1. Br1 F1 Pb1 (No. 63): TASK (remark: doubtful) hole mass (harmonic mean over directions) 0.629 m_e
2. Mn1 O3 Zr1 (No. 161): DFT (LDA) (remark: doubtful) hole mass (harmonic mean over directions) 6.124 m_e
3. Cd6 S5 Se1 (No. 160), at 2 GPa: DFT (r2SCAN) hole mass (harmonic mean over directions) 0.433 m_e
4. Y3Sc2In2N7 (I4/mmm): DFT (r2SCAN) hole mass (harmonic mean over directions) 0.406 m_e
5. Ba4 I1 Sb1 Te2 (No. 67): DFT (r2SCAN) (remark: doubtful) hole mass (harmonic mean over directions) 0.461 m_e
6. cubic CaSiO₃ perovskite, at 9 GPa: AM05 hole mass (harmonic mean over directions) 0.844 m_e
7. Ba1 Cu1 Sc1 Se3 (No. 63): DFT (r2SCAN) hole mass (harmonic mean over directions) 0.470 m_e
8. orthorhombic CsPbBr₃: DFT-PBEsol hole mass (harmonic mean over directions) 1.432 m_e; vs measured: hole mass = 0.26 m_e (angle-resolved photoelectron spectroscopy)
9. F6 N1 O2 Sb1 (No. 65): rev-vdW-DF2 (remark: doubtful) hole mass (harmonic mean over directions) 4.532 m_e
10. Cd1 F2 (No. 62), +3% biaxial strain in the (010) plane: BLYP (remark: doubtful) hole mass (harmonic mean over directions) 6.475 m_e
11. As1 K5 Li1 Sb1 (No. 160): DFT-PBEsol (remark: doubtful) hole mass (harmonic mean over directions) 1.317 m_e
12. C₅H₆IN₃O₂ (No. 19), at 0.5 GPa: rVV10 (remark: doubtful) hole mass (harmonic mean over directions) 8.289 m_e
13. C₆H₁₁NO₂ (No. 33), at 4 GPa: r2SCAN+D3(BJ) (remark: doubtful) hole mass (harmonic mean over directions) 1.722 m_e
14. Al7 P1 Sb6 (No. 119): DFT-PBEsol hole mass (harmonic mean over directions) 0.193 m_e, shear modulus (Hill average) 30.41 GPa, Young's modulus (Hill average) 77.51 GPa, elastic constant C11 104.1 GPa, elastic constant C12 25.52 GPa
15. In3Al2P3As2 (R3m), -3.6% biaxial strain in the (0001) plane: N12 hole mass (harmonic mean over directions) 0.200 m_e
16. Pb6 S1 Te5 (No. 12): GLLB-SC (remark: doubtful) hole mass (harmonic mean over directions) 0.159 m_e